DFT results

crystal; space group; case; observed; method; result
YInSe2; R3m; -; -; hybrid DFT (HSE06); effective mass of electrons 0.46 m0
TaIr; Cmcm; -; -; optB88-vdW; enthalpy of formation -0.59 eV per atom
RhPb2; Fm-3m; -; RhPb2 (I4/mcm): volume = 21.64 Å³/atom (diffraction); r²SCAN-L; mean atomic volume 24.7 Å³/atom
MgCd2Se3; Cmc21; +2% biaxial strain in the (001) plane; -; HISS; calculated E_g 2.54 eV